Calculated properties

| crystal | space group | system | functional | remark | result | experiment |
|---|---|---|---|---|---|---|
| YCo2Pb2 | I4/mmm | - | PET-OMat-S (machine-learned potential) | - | V/N 21.3 Å³ per atom | - |
| Sr2YTaF12 | C222 | - | PET-MAD-S 1.6 (machine-learned potential) | - | V/N 14.1 Å³ per atom | - |
| SnSiC2 | P3m1 | - | RPBE | - | electron effective mass m* 0.41 m_e | - |
| BaCaSn2O6 | P4mm | - | rigid-ion Morse (force field) | without LO-TO splitting | maximum zone-center phonon frequency (no LO-TO splitting) 798 cm-1 | - |
| Pd$_{4}$Ni$_{3}$ | R$\bar{3}$m | - | r2SCAN+rVV10 | - | magnetization M 0.57 μB/atom | - |
| ScCuZn | Cmcm | - | GGA-PBEsol | - | density 6.148 g/cm3; average nearest-neighbor distance 2.590 Å; unit-cell parameter a 4.138 Å; unit-cell parameter b 8.924 Å; length of lattice vector c 5.086 Å; avg. NN distance at the Cu site (11 neighbors) 2.728 Å | - |
| ScAl3O6 | P-3m1 | -2% biaxial strain in the (0001) plane | GGA-PBE | - | computed E$_{gap}$ 4.07 eV | - |
| rutile SnO$_{2}$ | - | - | r²SCAN | - | unit-cell parameter a 4.766 Å; length of lattice vector c 3.208 Å; density 6.869 g/cm3; average nearest-neighbor distance 2.062 Å; shortest Sn–neighbor distance in the first coordination shell 2.062 Å; longest Sn–neighbour distance in the first coordination sphere 2.070 Å | a = 4.73, c = 3.18 Å (cassiterite), density = 7 g/cm³ (tetragonal) |
| NbWMo2S8 | Pmm2 | -3% biaxial strain in the (010) plane | GFN1-xTB (tight binding) | doubtful: it relaxed to a cell whose proportions differ from the given one's by over 8% | D(E) averaged from about 0.4 eV below to about 0.4 eV above E$_{F}$ 0.274 states/eV per atom; strain energy 18.34 meV per atom; average in-plane normal stress (+ tensile, − compressive) -6.211 GPa | - |
| wurtzite CdS | P63mc | +1% biaxial strain in the (10-10) plane | HSE06@PBE | - | computed direct band gap 2.045 eV | unstrained CdS (P63mc): band gap = 2.4 eV (295 K) |
| KBiHf2O6 | Amm2 | at 10 GPa | GGA-PBEsol | doubtful | electron effective mass m* 1.00 m_e | - |
| 4H-SiC | - | +1.5% biaxial strain in the (0001) plane | PBE+D3 | - | electron effective mass m* 0.34 m_e | unstrained SiC (4H, P63mc): electron mass = 0.4 m_e (per valley with 3 valleys, used for Richardson constant on (0001)) |
| Fe$_{3}$Co$_{2}$Pt$_{7}$ | P$\bar{4}$m2 | - | r²SCAN | - | D(E) averaged from about 0.4 eV below to about 0.4 eV above E$_{F}$ 0.522 states/eV per atom; spin polarization P close to the Fermi level -22.15 %; maximum spin magnetic moment on a single atom 3.377 Bohr magnetons | - |
| WPt | P4/nmm | - | PET-OMat-S (machine-learned potential) | - | bulk elastic modulus 252 GPa | - |
| In2GaSb2P | Cm | - | PET-MAD-S 1.6 (machine-learned potential) | - | bulk elastic modulus 51 GPa | - |
| beta-Cu$_{2}$HgI$_{4}$ | I$\bar{4}$2m | - | r²SCAN | - | computed E$_{gap}$ 0.88 eV | Cu2HgI4 (I-42m): band gap = 1.96 eV (film, optical measurement) |